DFT results

Calculations on PtS (platinous sulfide) (P4_2/m) (+1.5% (001) biaxial strain) with LDA (remark: doubtful: the gap is so narrow that the bands may be crossed or inverted) yield a theoretical band gap of 0.13 eV. When PtS (tetragonal, B17, P42/mmc) is measured, the band gap is 0.64 eV (polycrystal, thermal gap, p-type).
Calculations on RuPdZn2 intermetallic (P4/mmm) with PET-OMAD-S (machine-learned potential) (remark: without LO-TO splitting) yield a highest zone-center phonon frequency of 255 cm⁻¹.
Calculations on TlYTe2 (R3m) with vdW-DF3-opt1 yield a bulk modulus of 36 GPa.
Calculations on CaLaAuZn (F-43m) with r2SCAN yield a resistivity at 300 K of 34.3 μΩ cm.
Calculations on Sc3TiIn4 (I4/mmm) (on the lattice of LuSc3In4) with HSE06 yield a density of states within about 0.2 eV of the Fermi level of 0.330 states/eV per atom, a spin polarisation near the Fermi level of 47.52 % and a largest spin moment on one atom of 1.619 μB.
Calculations on CaCd2ZnSe4 (calcium cadmium zinc selenide) (R3m) (P = 1 GPa) with PET-MAD-S 1.6 (machine-learned potential) yield a volume of 28.2 Å³ per atom.
With HSE06, we obtain for full-Heusler MnCo2Si (-0.5% (001) biaxial strain) a volume of 10.9 Å³ per atom. In the lab, unstrained MnCo2Si (Fm-3m) shows a volume of 11.09 Å³/atom (diffraction).
Calculations on K3RbAg2Bi2 (Pm) with r2SCAN yield a mean electronic relative permittivity of 7.288 and a long-wavelength refractive index (mean over directions) of 2.700.
With r²SCAN+rVV10, we obtain for AlB (aluminum boride) (R-3m) a volume of 10.5 Å³ per atom.
With r2SCAN, we obtain for InB3P3Sb (P3m1) a volume of 16.3 Å³ per atom.
Calculations on InGa4P4Sb (R3m) with PET-OMAD-S (machine-learned potential) yield a bulk modulus of 67 GPa.
With MACE-MPA-0 (machine-learned potential), we obtain for Zr4Ta4CuAu3 (I4mm) a shear modulus (Hill average) of 47.79 GPa, a Young's modulus (Hill average) of 129.1 GPa, an elastic constant C11 of 210.2 GPa, an elastic constant C12 of 86.87 GPa, an elastic constant C13 of 122.3 GPa and an elastic constant C33 of 221.2 GPa.